First-principles data

Q: What does HSE06@PBE give for ordered W0.25Mo0.75S1.75Te0.25 (No. 156) (-2% isotropic strain within the (0001) plane)?
A: The computed minimum direct band gap is 1.517 eV.

Q: What does GW (G0W0@PBE) give for wurtzite Si0.5Ge0.5 (No. 186)?
A: The computed minimum direct band gap is 0.769 eV.

Q: What does HSE03 give for Na2ScTe2F (No. 65)?
A: The computed minimum direct band gap is 1.189 eV.

Q: What does LDA give for Al3Ta3N8 (No. 174)?
A: The computed minimum direct band gap is 1.790 eV.

Q: What does PBE give for InAlSe3 (No. 194) (keeping the InAlS3 lattice)?
A: The computed minimum direct band gap is 0.757 eV.

Q: What does HSE06@PBE give for K2Mg2SbBi (No. 99)?
A: The computed minimum direct band gap is 1.352 eV.

Q: What does GLLB-SC give for Zn3S2Se (No. 21)?
A: The computed minimum direct band gap is 1.943 eV.

Task: estimate the PBE result for Na3Ta2NbO9 (No. 164).
Answer: computed minimum direct band gap 2.218 eV

Q: What does GW (G0W0@PBE) give for SiC7 (No. 215)?
A: The computed minimum direct band gap is 3.993 eV.

Q: What does HSE06 give for MgMoO4 (No. 141)?
A: The computed minimum direct band gap is 5.111 eV.
As measured, MgMoO4 (C2/m) has an optical gap of 4.97 eV (the energy at which the edge's Urbach tails converge, from 100 to 500 K, by optical absorption, on a single crystal).

Task: estimate the HSE06@PBE result for ordered WS1.75Te0.25 (No. 8) (under uniaxial strain of -1.6% in the [100] direction).
Answer: computed minimum direct band gap 1.885 eV

Task: estimate the PBEsol result for greenockite (CdS) (-2.4% isotropic strain within the (0001) plane).
Answer: computed minimum direct band gap 0.918 eV
As measured, unstrained CdS (greenockite, P63mc) has a band gap of 2.4 eV.

Q: What does PBEsol0 give for AlInO3 (R-3)?
A: The computed minimum direct band gap is 5.184 eV.

Q: What does PBEsol+U give for PbHgS2 (No. 160)?
A: The computed minimum direct band gap is 0.813 eV.

Task: estimate the SCAN result for wurtzite MgO (under uniaxial strain of +1.6% in the [11-20] direction).
Answer: computed minimum direct band gap 4.013 eV
Experiment gives unstrained MgO (rock-salt, Fm-3m) a band gap of 7.8 eV (approximate).

Q: What does MS2 give for CuAu-ordered Ga2PAs (P-4m2) (+1.6% biaxial strain in the (001) plane, other dimensions held)?
A: The computed minimum direct band gap is 1.063 eV.
As measured, GaP0.5As0.5 (alloy, F-43m) has a smallest direct gap of 2.04 eV (polycrystal, 1e+17 carriers per cm³, 300 K, electroreflectance).